{"formula": "KLi2BN2", "sg": "I4/mmm", "xc": "PBE", "total magnetic moment per atom [μB per atom]": 0.00}
{"formula": "AgFeO₂ (silver ferrite)", "sg": "Pna2₁", "measured": "AgFeO2 (R-3m): volume = 12.39 Å³/atom (diffraction)", "xc": "r2SCAN+U", "mean atomic volume [Å^3/atom]": 13.9}
{"formula": "CaW₇Ir₂", "sg": "P4/mmm", "xc": "PBE", "E_f [eV/atom]": -0.03}
{"formula": "ThNi₃Pt₂", "sg": "R3m", "xc": "r2SCAN", "mean atomic volume [Å^3/atom]": 15.6}
{"formula": "TbLuCF₂", "sg": "P3m1", "xc": "r2SCAN", "remark": "4f moments left out", "total magnetic moment per atom [μB per atom]": 0.00}
{"formula": "Y₂Pt₂In", "sg": "P4/mbm", "xc": "r2SCAN", "mass per unit volume [g/cm^3]": 10.32, "DOS at E_F [per eV per atom]": 0.57}
{"formula": "NaLiBa₂As₂", "sg": "Ibam", "xc": "r2SCAN", "mean atomic volume [Å^3/atom]": 28.4}
{"formula": "TaW₃IrC₄", "sg": "P6₃mc", "xc": "r2SCAN", "E_f [eV/atom]": -0.10}
{"formula": "TlCuZrSe₃", "sg": "Cmcm", "xc": "HSE06 under pressure (with r2SCAN's cells and pressures)", "dE_g/d(ln V) (HSE06) [eV]": 0.21, "HSE06 volume deformation potential of the minimum direct band gap [eV]": 0.22, "absolute value of the hydrostatic deformation potential of the HSE06 band gap [eV]": 0.21}
{"formula": "α-BeI2", "sg": "Ibam", "xc": "HSE06", "calculated minimum direct energy gap [eV]": 4.99}
{"formula": "KFe₄AsTe₃", "sg": "Amm2", "xc": "r2SCAN+rVV10", "mean atomic volume [Å^3/atom]": 26.7}
{"formula": "ScPdAs", "sg": "F-43m", "xc": "r2SCAN with spin-orbit coupling", "overall single-axis fraction of the CBM spin texture (r2SCAN) [%]": 33, "valence-band-edge valley splitting calculated with r²SCAN [meV]": 0.000}